Calculated properties

According to r2SCAN+U, MgNiO2 in P4/mmm, no. 123 has an atomic volume of 9.2 Å³ per atom. According to r2SCAN+rVV10, CuMg2InS4 in I-42m, no. 121 has an atomic volume of 21.7 Å³ per atom. According to r2SCAN meta-GGA, Ag2GeS3 in Cmc21, no. 36 has an atomic volume of 22.4 Å³ per atom. As measured, Ag2GeS3 (Cmc21) has a volume of 22.06 Å³/atom (diffraction). At the HSE06 hybrid DFT level, Ba3NiO4 in R-3c shows an atomic volume of 18.4 Å³ per atom. At the r2SCAN+rVV10 level, PtCu2 in I41/amd, no. 141 shows an atomic volume of 12.7 Å³ per atom. According to r2SCAN meta-GGA, Ca11Mg(O2)6F12 in P1, no. 1 has an atomic volume of 12.8 Å³ per atom. According to r2SCAN+U, La4NiO8 in Cmmm, no. 65 has an atomic volume of 13.8 Å³ per atom. At the r2SCAN+U level, MgFe2O(AsO4)2 in Pnma shows an atomic volume of 12.4 Å³ per atom. At the r2SCAN meta-GGA level, AgHgS in C2/m, no. 12 shows an atomic volume of 24.2 Å³ per atom. At the HSEsol level, BiAl(BO3)2 in C2, no. 5 shows an atomic volume of 13.8 Å³ per atom. According to HSE06 hybrid DFT, In2HfS3 in P21/m, no. 11 has an atomic volume of 26.1 Å³ per atom. At the r2SCAN meta-GGA level, Fe2Co3Ga in P-3m1, no. 164 shows an atomic volume of 11.4 Å³ per atom. According to r2SCAN meta-GGA, Mg6NiO8 in Fm-3m, no. 225 has an atomic volume of 9.6 Å³ per atom. At the HSE06 hybrid DFT level, In3SbO7 in Pnma, no. 62 (no spin) shows an atomic volume of 12.1 Å³ per atom. At the r2SCAN meta-GGA level, Bi7O5F11 in C2, no. 5 shows an atomic volume of 14.9 Å³ per atom. Experimentally, it has a volume of 14.85 Å³/atom (293 K, diffraction). At the HSE06+D3 level, AlGeTe3 in P-31m, no. 162 shows an atomic volume of 27.7 Å³ per atom. According to r2SCAN+rVV10, ordered Cs0.5Na2.5Bi in Immm, no. 71 has an atomic volume of 39.7 Å³ per atom. At the r2SCAN meta-GGA level, Ca4Zr4Ge7BO28 in P1, no. 1 shows an atomic volume of 13.2 Å³ per atom. According to r2SCAN meta-GGA, Mg2Si2AsP3 in C2, no. 5 has an atomic volume of 21.4 Å³ per atom. According to r2SCAN meta-GGA, La15Ni20BP20O10 in I4/m, no. 87 (no spin) has an atomic volume of 16.3 Å³ per atom. At the r2SCAN meta-GGA level, CdGa2SnO6 in R3, no. 146 shows an atomic volume of 11.1 Å³ per atom. According to r2SCAN meta-GGA, Sr2IrO4 in I41/acd, no. 142 has an atomic volume of 13.9 Å³ per atom. Measurements on it find a volume of 13.89 Å³/atom (diffraction). According to DFT (PBEsol), Sc2OsIr in Fm-3m has an atomic volume of 16.1 Å³ per atom. At the r2SCAN+rVV10 level, ZnGeBiAs in R3m shows an atomic volume of 27.0 Å³ per atom.